First-principles data

HSE06 run on monoclinic ordered Cs₀.₂Rb₀.₄K₀.₄H [C2/m, monoclinic] finished: theoretical Eg^dir = 3.831 eV
PBEsol run on orthorhombic BiCdSrK₂Sb [I2₁2₁2₁, orthorhombic] finished: theoretical Eg^dir = 0.410 eV
M11 run on tetragonal AlPS₄ [I-4, tetragonal], -3% biaxial strain in (001), no Poisson relaxation finished: theoretical Eg^dir = 8.350 eV
HSE06 run on cubic AuCaBaAs [F-43m, cubic] finished: theoretical Eg^dir = 1.254 eV
r2SCAN run on pyrite-type GeN₂, (001) biaxial strain, ε = +1% finished: theoretical Eg^dir = 3.227 eV
B3LYP run on tetragonal MgCaSe₂ [P4/mmm, tetragonal], (100) biaxial strain, ε = -0.5% finished: theoretical Eg^dir = 2.692 eV
GW (G0W0@r2SCAN) run on KAsF4 [C2] finished: theoretical Eg^dir = 8.611 eV
PBEsol run on ZnTe, shear strain of +1.5% between the [001] and [110] directions finished: theoretical Eg^dir = 1.208 eV [observed: unstrained ZnTe (F-43m): band gap 2.26 eV]